Simulation summary

Fr3KBrCl3 in Amm2 was studied in PET-MAD-S 1.6+D3(BJ) (machine-learned potential), where its bulk elastic modulus equals 13 GPa. Within PET-OMat-S (machine-learned potential), a neutral native Pt interstitial (Ptᵢ) in Ge1 Mg2 Pt1 Sr1 in I4mm (25-atom cell, from the pure elements) is found to have a ΔEf of -0.05 eV. When undoped TeO2 (α, P41212) is measured, the optical gap is 3.75 eV. Within DFT (PBEsol), a Zr dopant on a Te site (Zr_Te) in paratellurite (TeO₂) (1 in 8) is found to have a calculated maximum gap around the Fermi energy of 2.663 eV and a calculated energy separation between the highest filled and lowest empty states of 2.663 eV. Within PET-OMat-S (machine-learned potential), a neutral vacancy on the As sublattice (V_As) in As1 H1 Sr1 in P2₁/m (48-atom cell, from the pure elements) is found to have a ΔEf of 1.29 eV. Within DFT (PBEsol), a (001)-oriented Co1 Ni1 Si1 surface in Pnma (14.0 Å film) is found to have a surface formation energy of 2.50 J m-2. Ba1 Cu1 O4 in P1̄ was studied in DFT (r2SCAN), where its formation enthalpy equals -1.27 eV atom⁻¹. Within r2SCAN+rVV10, a (110)-oriented Mn2 Ti7 surface in C2/m (11.5 Å film) is found to have an average DOS within approximately ±0.2 eV of the Fermi level of 0.969 states/eV per atom. Within hybrid DFT (HSE06), a neutral native B interstitial (Bᵢ) in B2 Ga1 P2 Sb1 in P3m1 (24-atom cell) is found to have a calculated energy separation between the highest filled and lowest empty states of 0.000 eV. A P dopant on a Se site (P_Se) in a sheet of Hf1 Pt1 S3 Se1 (16.7% P) was studied in hybrid DFT (HSE06) (remark: doubtful), where its VBM depth below vacuum equals 6.69 eV. Within DFT (r2SCAN), Ti substituting for Zr (next to 3 C and 3 N) in Hf5Zr2C3N4 in Cm (1 in 6) is found to have a substitutional energy of 0.39 eV. a (100)-oriented Ir2 Sn1 U2 surface in P4/mbm (7.6 Å film) was studied in DFT (PBEsol), where its surface formation energy equals 1.94 J m-2. Within DFT (PBEsol), a (100)-oriented ordered CdS₀.₄Te₀.₆ surface in Imm2 (6.6 Å film) is found to have a surface formation energy of 0.32 J m-2. Within DFT (r2SCAN), a Zn dopant on an Ag site (Zn_Ag) in Ag1 Al1 Hg2 S4 in I4̄2m (1 in 5) is found to have a substitutional energy of -0.27 eV. Within MEAM (force field), the (100) surface of Mn2Fe3Ni2 in C2/m (9.9 Å film) (remark: not the ground state) is found to have a surface formation energy of 1.94 J m-2. A neutral vacancy on the Au sublattice (V_Au) (next to 3 Ge) in Au5 Ba4 Ge3 in Cm (36-atom cell, from the pure elements) was studied in WC (remark: doubtful: it includes the strain energy of another functional's geometry), where its ΔEf equals 1.70 eV. As measured, bulk Pb0.8Sn0.2S (alloy, Pnma) has a band gap of 1.22 eV (295 K, diffuse reflectance). Within HISS, a (110)-oriented Pb4 S5 Sn1 surface in I4/m (19.7 Å film) is found to have a calculated bandgap energy of 1.03 eV. Within LAK, a Ge dopant on an O site (Ge_O) (site 3 of 4) in mullite-type Bi₂Al₄O₉ (1 in 18) (remark: doubtful: it includes the strain energy of another functional's geometry) is found to have a substitutional energy of 10.30 eV. Within DFT (r2SCAN), a neutral vacancy on the Tb sublattice (V_Tb) in Na1 S2 Tb1 in R3̄m (28-atom cell, from the pure elements) is found to have a ΔEf of 9.98 eV. Within r2SCAN+SOC, a (112̄0)-oriented Ag1 Ga1 Te2 surface in R3m (6.7 Å film) is found to have an EA of 4.58 eV. Within DFT (PBEsol), a vanadium dopant on a Nb site in Mo1 N6 Nb2 Zr3 in P6̄m2 (1 in 8) is found to have a substitutional energy of 0.80 eV. Fe1 Mg8 Pd8 Pt11 in Cm was studied in DFT (r2SCAN), where its a equals 12.66 Å, its b equals 8.034 Å and its lattice parameter c equals 8.568 Å. A 2D sheet of In1 Sb1 Te3 in Pnma (4 layers) was studied in r2SCAN+D3(BJ), where its EA equals 4.40 eV. Within DFT (PBEsol), a Nb dopant on a Ti site (Nb_Ti) in Al16 Rh7 Ti6 in Fm3̄m (1 in 6) is found to have an average DOS within approximately ±0.4 eV of the Fermi level of 0.461 states/eV per atom. Within r2SCAN+SOC, the (110) surface of TaNbW2 in Fm-3m (9.1 Å film) is found to have an average DOS within approximately ±0.2 eV of the Fermi level of 0.830 states/eV per atom.